Calculated properties

Crystal; Symmetry; Case; Method; Remark; net spin moment [Bohr magnetons per atom]; experimental value
cubic Co1 Ga2 O4; Fd-3m; -; revPBE; -; 0.00; -
tetragonal Ca1 Co4 P4 Rb1; P4/mmm; -; PBE; -; 0.05; -
cubic CoGe; -; -; SCAN; -; 0.51; -
trigonal Ge2 Pb1 V1; P3m1; on the lattice of PbSiGe2; PBE; -; 0.08; -
RuCoCuAl3; Amm2; +2.4% uniaxial strain along [100]; PBE; -; 0.09; -
CoIr2; P-3m1; -; PBE; -; 0.52; -
Mg2Co2Nb2O9; P-3c1; -; r2SCAN; -; 0.40; -
tetragonal Ca1 O6 Ru2 Sr1; P4/mmm; -; PBEsol+U; -; 0.38; -
orthorhombic Cs2 O18 V1 W5; Cmmm; -; PBE+U; -; 0.04; -
spinel MnCr2S4; -; on the lattice of HgCr2S4; PBE; doubtful; 1.57; unstrained MnCr2S4 (spinel, Fd-3m): saturation moment per atom 0.181 μB (4.2 K, at 10 kOe)
tetragonal Dy1 Si1 Ti1; P4/nmm; -; r2SCAN; -; 2.04; -
orthorhombic Al5 Co1 Ni3 Ru1; Amm2; -; PBE; -; 0.09; -
Br1 I1 Ni1; -; 2D sheet; HSEsol; -; 0.67; -
tetragonal Fe1 Ni1; P4mm; started as P4mm; MS2; -; 1.70; Fe0.5Ni0.5 (alloy, Fm-3m): saturation moment per atom 1.65 μB (magnetisation)
orthorhombic Co1 Fe6 Pt1; Amm2; -; PBE; -; 2.24; -
rhombohedral O12 Re2 Sr4 V1; R-3; -; PBE+U; -; 0.07; -
cubic C1 Mn8 N1; Fm-3m; -; r2SCAN; doubtful: the result may owe much to the strain of another method's geometry; 2.24; -
tetragonal Co1 Fe1 Li2 O4; I-4m2; -; r2SCAN; -; 0.60; -
stannite Cu2FeSnS4; -; -; RPBE; -; 0.49; -
monoclinic Se2 Te2 V1 Zr1; Pm; +2.25% shear strain between [010] and [001]; PBE+D3(BJ); -; 0.21; -
orthorhombic Cd2 Mn1 Se1 Te2; Imm2; -1% biaxial strain in the (001) plane; LDA; -; 0.83; -
Fe3Ni2; P4/mmm; -2% biaxial strain in the (001) plane; PBEsol; -; 1.65; unstrained Fe0.6Ni0.4 (alloy, Fm-3m): saturation moment per atom 1.8 μB (experimental value quoted from Swartzendruber et al.)
K2NiF4-type K2MnF4; -; -; r2SCAN; -; 0.00; -
orthorhombic O8 Ta3 V1; Immm; at 20 GPa; AM05; -; 0.21; -